Computed values

Compound; Symmetry; Method; ΔE_f [eV per atom]; lab value
scandium manganese tin germanide (ScMn6Sn4Ge2); P6/mmm; r2SCAN; -0.21; -
Li6Au intermetallic; Cmcm; r2SCAN; -0.22; -
C15 yttrium dialuminide; -; r2SCAN; -0.58; formation enthalpy -160 kJ/mol (give or take 0.026, at 298 K, by high-temperature Calvet calorimetry)
HfAs2; Pnma; r2SCAN; -0.84; -
yttrium bismuth telluride (Y4BiTe3); I4/mmm; r2SCAN+D4; -1.45; -
orthorhombic mercuric oxide; -; r2SCANh; -0.38; formation enthalpy -91 kJ/mol (red, 298 K)
hafnium titanium oxide (Hf2TiO6); Pbcn; r2SCAN; -3.65; -
lanthanum gallium selenide (La3GaSe6); Cmc21; HSE06; -1.90; -
strontium vanadium oxide (SrV13O18); P1; r2SCAN+U; -2.46; -
GaSiO3; I41/a; r2SCAN+rVV10; -2.40; -
thallium copper hafnium sulfide (Tl2Cu2HfS4); C2/m; r2SCAN; -0.89; -
YNi4In6; I-42m; r2SCAN; -0.34; -
NiAs-type magnesium selenide; -; r2SCAN+rVV10; -1.46; MgSe (NaCl type (B1), Fm-3m): formation enthalpy -272 kJ/mol, or -1.41 eV/atom (298 K)
Bi3Se2S2; C2/m; r2SCAN; -0.29; -
yttrium titanium tin oxide (Y4Ti3SnO14); R-3m; r2SCAN; -3.44; -
In3GaSb4; I-42m; HSE06+D3; -0.13; -